First-principles data

## monoclinic RhGeS (space group P2_1/c, no. 14)
PBEsol results
remark: doubtful: so small a gap may close between the k-points
lowest photon energy hν with α ≥ 10 μm⁻¹: 0.927 eV
R(589 nm): 47.28 %
real part of the complex refractive index at 589 nm: 4.552
absorption index k at 589 nm: 1.928
real part of the complex refractive index at 193 nm: 1.524
absorption index k at 193 nm: 2.139

## FeCoPd4Cu10 (space group C2/m)
PBEsol results
theoretical bandgap: 0.00 eV

## tetragonal Nb8Re (space group I4/mmm, no. 139)
PBEsol+DMFT results
largest paramagnetic-state d-shell local moment at long times: 0.136 μB
max. d-shell μ_inst: 1.735 μB
mass enhancement m*/m: 1.108

## AlB2-type BaGa2
r2SCAN+SOC results
electronic density of states near the Fermi level (within about 0.2 eV): 0.566 states/eV per atom

## trigonal ZnSiSe (space group P3m1, no. 156), 1 GPa
PBEsol results
electronic density of states near the Fermi level (within about 0.2 eV): 0.307 states/eV per atom
avg. Fermi velocity vF: 9.227 10⁵ m/s

## tetragonal B2Al4P3Sb3 (space group P-4m2, no. 115)
r2SCAN results
average volume per atom: 21.2 Å^3/atom

## KAlSe2O8 (space group P-3m1), at 8 GPa
RS-DDH results
theoretical direct band gap: 7.082 eV
median photon energy hν for optical transitions: 15.19 eV

## orthorhombic GeS, [100]–[010] shear strain: +3.6%
MS2 results
theoretical direct band gap: 1.267 eV
experiment: unstrained GeS (Pnma): smallest direct gap 1.7 eV (single crystal, 20 K, photoreflectance)

## rhombohedral Nb2Fe3Co (space group R-3m, no. 166)
PBEsol results
magnetic moment per atom: 0.50 μ_B/atom

## orthorhombic Mn5Os (space group Amm2, no. 38)
optB86b-vdW results
electronic density of states near the Fermi level (within about 0.2 eV): 1.238 states/eV per atom

## trigonal NbIrCuAl5 (space group P3m1, no. 156)
LDA results
theoretical bandgap: 0.00 eV

## tetragonal MnCo8 (space group I4/mmm, no. 139)
r2SCAN results
magnetic moment per atom: 1.99 μ_B/atom

## rhombohedral Ti3Si4C7 (space group R3m, no. 160)
PBEsol results
average volume per atom: 11.4 Å^3/atom

## trigonal KCdCrBr6 (space group P312, no. 149), (0001) in-plane biaxial strain of -0.5%
HSE06 results
largest single-site spin moment (m_max): 3.056 μB
strain energy per atom: 0.207 meV per atom
average in-plane stress (tensile positive): -0.192 GPa

## tetragonal SrAl2SnO6 (space group P4/mmm, no. 123)
rigid-ion Morse (force field) results
lowest optical phonon frequency at Γ (imaginary shown as negative): -139.7 cm-1

## cubic Cs2RuI6 (space group Fm-3m, no. 225)
PBEsol+SOC results
largest single-site spin moment (m_max): 1.201 μB
magnitude of the largest atomic orbital magnetic moment: 0.302 μB